Simulation summary

D019 Fe3Ga (P63/mmc, No. 194) (+0.8% biaxial strain in the (10-10) plane) was studied in HSE06, where its net magnetic moment μ equals 2.18 Bohr magnetons per atom. FeAu2Sb (I4/mmm, No. 139) was studied in WC (remark: not the ground state), where its net magnetic moment μ equals 0.69 Bohr magnetons per atom. Within PBEsol, Nb3CrC4 (Pm-3m, No. 221) (-1% biaxial strain in the (001) plane) is found to have a net magnetic moment μ of 0.25 Bohr magnetons per atom. Within HSE06, Fe2Co3Ge (P-3m1, No. 164) (-2% uniaxial strain along [0001]) is found to have a net magnetic moment μ of 1.83 Bohr magnetons per atom. Within PBEsol, Ag2MnPbTe4 (I-42m, No. 121) is found to have a net magnetic moment μ of 0.43 Bohr magnetons per atom. As measured, MnCo2Al (Fm-3m) has a saturation moment per atom of 1.002 μB (polycrystal, 4.2 K, magnetisation at 70 kOe). L21 MnCo2Al was studied in HSE06, where its net magnetic moment μ equals 1.82 Bohr magnetons per atom. LaFeCo2 (C2/m, No. 12) was studied in AM05, where its net magnetic moment μ equals 0.95 Bohr magnetons per atom. Within LDA, ZrV2S3Se3 (P3m1) is found to have a net magnetic moment μ of 0.23 Bohr magnetons per atom. BaNi2Si2O7 (I4/mmm, No. 139) was studied in MS0 (remark: not the ground state), where its net magnetic moment μ equals 0.33 Bohr magnetons per atom. Within TPSSh, Rb2VMnF6 (Fm-3m, No. 225) is found to have a net magnetic moment μ of 0.20 Bohr magnetons per atom. CoZn3 (I4/mmm, No. 139) (on the lattice of CoPt3) was studied in optB86b-vdW, where its net magnetic moment μ equals 0.19 Bohr magnetons per atom. Within r2SCAN+D3(BJ), Cu2MoBr6 (R-3, No. 148) (+2.4% biaxial strain in the (0001) plane) is found to have a net magnetic moment μ of 0.22 Bohr magnetons per atom. Measurements on Ni0.75Pd0.25 (alloy, Fm-3m) find a saturation moment per atom of 0.59 μB. Ni3Pd (Fmmm, No. 69) was studied in HSE06, where its net magnetic moment μ equals 0.77 Bohr magnetons per atom. Within HSE06, CuAu-type MnRh is found to have a net magnetic moment μ of 2.51 Bohr magnetons per atom. CrFe2ScN (P4/mmm) was studied in r2SCAN, where its net magnetic moment μ equals 0.35 Bohr magnetons per atom. Mn3Mo (Immm, No. 71) (-1.6% biaxial strain in the (001) plane) was studied in optB86b-vdW, where its net magnetic moment μ equals 0.77 Bohr magnetons per atom. Measurements on VFeO3 (phase not stated) find a saturation moment per atom of 0.03 μB (4.2 K, at 11 kG, weak net moment, vibrating coil magnetometer). VFeO3 (R3, No. 146) was studied in rVV10, where its net magnetic moment μ equals 0.20 Bohr magnetons per atom. ZrIrCoAl (F-43m, No. 216) (-1.2% biaxial strain in the (001) plane) was studied in WC, where its net magnetic moment μ equals 0.24 Bohr magnetons per atom. Within PBEsol, Mn3Pb (P4mm, No. 99) is found to have a net magnetic moment μ of 0.00 Bohr magnetons per atom. WCo2 (Fd-3m, No. 227) (on the lattice of TaCo2) was studied in r2SCAN+rVV10, where its net magnetic moment μ equals 1.39 Bohr magnetons per atom. O (P42/mnm) (at 3 GPa) was studied in HISS, where its net magnetic moment μ equals 1.00 Bohr magnetons per atom. NaMnSb (P4/nmm, No. 129) (-0.5% uniaxial strain along [100]) was studied in HSE06, where its net magnetic moment μ equals 0.00 Bohr magnetons per atom. Experiment gives unstrained Co2MnGa (L21 full Heusler (Cu2MnAl type), Fm-3m) a saturation moment per atom of 1.012 μB (magnetometry). Heusler Co2MnGa (+4.5% uniaxial strain along [111]) was studied in HSE06, where its net magnetic moment μ equals 1.89 Bohr magnetons per atom. L10 MnPd (P4/mmm) (-2.25% uniaxial strain along [110]) was studied in PBEsol, where its net magnetic moment μ equals 0.00 Bohr magnetons per atom.